crystal	space group	case	functional	result	lab value
rutile-type CoF2	-	-	mBJ	maximum spin magnetic moment on a single atom 2.847 Bohr magnetons	ordered moment 2.57 μB (rutile, powder, for Co, neutron diffraction)
NiCu3Al4 intermetallic	Pmmm	under uniaxial strain of +1.2% in the [100] direction	PET-OMat-S (machine-learned potential)	atomic volume 13 Å^3/atom	-
silver arsenide Ag5As	R32	-	PET-OMAD-S (machine-learned potential)	atomic volume 17 Å^3/atom	-
lead zirconium tantalum oxide Pb2ZrTaO6	P4/mmm	-	DFT-PBEsol	D(E) averaged from about 0.2 eV below to about 0.2 eV above EF 0.378 states/eV per atom	-